Simulation summary

PBE run on SnZnPAs [Pmm2] finished: longest center-to-vertex distance in the As coordination polyhedron = 2.637 Å
EAM (force field) run on AgPtMo₂ [Pmm2], -2% uniaxial strain along [001] finished: average volume per atom = 16.6 Å³/atom
PBE run on HfTiSi2 [Cmmm] (remark: doubtful) finished: mean Fermi speed = 3.909 10⁵ m/s
PET-OMat-S (machine-learned potential) run on Cd₄SeSTe₂ [Pm], +1.2% biaxial strain in the (001) plane finished: E(ε) − E(0) = 1.782 meV per atom, average in-plane stress (tensile positive) = 0.739 GPa
PBE run on WTiO₅ [Pm], at 7.5 GPa finished: average volume per atom = 11.6 Å³/atom
LDA run on MoW₃S₆Se₂ [Imm2], +2% biaxial strain in the (010) plane finished: computed minimum direct band gap = 0.993 eV
PBEsol run on β-tin Si [I41/amd], +1.2% uniaxial strain along [110] finished: average volume per atom = 15.1 Å³/atom; vs measured: unstrained Si (Fd-3m): volume 20.02 Å³/atom (diffraction)
PBEsol run on Pt₂GeSi [Pmc2₁], +1.12% shear strain between [001] and [100] finished: average nearest-neighbor distance ⟨dNN⟩ = 2.434 Å, shortest Ge nearest-neighbour distance = 2.492 Å, longest center-to-vertex distance in the Ge coordination polyhedron = 2.956 Å
PBEsol run on Hg₃MgSe₂Te₂ [P3m1] finished: mass density = 6.893 g/cm³, average nearest-neighbor distance ⟨dNN⟩ = 2.709 Å, unit-cell edge length a = 4.457 Å, unit-cell edge length c = 29.10 Å, mean bond length between the Hg site and its 4 nearest neighbours = 2.734 Å
HSE06@PBE run on MgCd₂Se₃ [I-4m2] finished: computed bandgap energy = 2.02 eV
MS2 run on Hf4S5Se3, sheet finished: IP = 6.13 eV
PBEsol run on Al₁₀WTi [P312] (remark: doubtful) finished: DOS within ~0.4 eV of EF = 0.471 states/eV per atom